DFT results

optPBE-vdW run on Zr3Sn [Cmcm, #63] (remark: doubtful: it includes the strain energy of another functional's geometry) finished: E_f = -0.35 eV per atom
GGA-PBEsol run on Mg3Pb3Se2Te4 [P3m1] (remark: without LO-TO splitting) finished: highest phonon wavenumber at q = 0 (without LO–TO splitting) = 275 1/cm
GGA-PBEsol run on SrGd2NiO5 [Immm] finished: D(E) averaged from about 0.2 eV below to about 0.2 eV above E_F = 0.295 states/eV per atom, spin polarization near the Fermi level = -66.63 %, highest spin magnetic moment among all atomic sites = 6.768 μ_B
r²SCAN run on Mn3Sn2 [Pnma, #62], -2.25% isotropic strain within the (001) plane finished: D(E) averaged from about 0.4 eV below to about 0.4 eV above E_F = 0.657 states/eV per atom, spin polarization near the Fermi level = -27.33 %, highest spin magnetic moment among all atomic sites = 3.178 μ_B; vs expt.: unstrained Mn3Sn2 (Pnma): ordered moment = 2.3 μB (powder, for Mn, neutron diffraction at low temperature)